Calculated properties

compound & symmetry & system & functional & remark & net spin moment [Bohr magnetons per atom] & lab value \\
\hline
tetragonal Co$_{2}$CrIn & I4/mmm & - & vdW-DF-cx & - & 0.8 & Co2CrIn (Heusler, Fm-3m): saturation moment per atom 0.275 μB \\
quaternary Heusler CrFeCoGa & F-43m & - & SCAN & doubtful: the cells may be in different spin or electronic states, so their differences needn't come from the stated change & 0.9 & saturation moment per atom 0.5175 μB (cubic quaternary Heusler, LiMgPdSn type, 8 K, magnetisation isotherm) \\
orthorhombic CuSiO$_{3}$ (copper(II) metasilicate) & Pmma & -1% (001) biaxial strain & r2SCAN-L & not the ground state & 0.2 & - \\
orthorhombic Co$_{2}$GdIrPt$_{2}$ & Imma & - & GGA-PBEsol & - & 1.5 & - \\
LaMnSi & P4/nmm & - & LDA & - & 0.6 & saturation moment per atom 0.08 μB (PbFCl type) \\
tetragonal GdSc$_{4}$ & I4/mmm & - & LDA (VWN) & - & 0.0 & - \\
Hf2ZrVN4 & P4mm & - & HISS & not the ground state & 0.3 & - \\
hexagonal Fe$_{3}$GaZn$_{2}$ & P6/mmm & - & GGA-PBEsol & not the ground state & 0.0 & - \\
tetragonal BiEr$_{2}$N$_{2}$ & I4/mmm & - & PBEsol+SOC & - & 1.1 & - \\
Mn3AuN & P-4m2 & - & HSE12s & - & 0.0 & - \\
tetragonal manganese mononitride & - & ε_[110] = -1.5%, uniaxial & r²SCAN & - & 0.0 & - \\
monoclinic Ag$_{2}$NiPd$_{5}$ & P2/m & - & GGA-PBEsol & - & 0.2 & - \\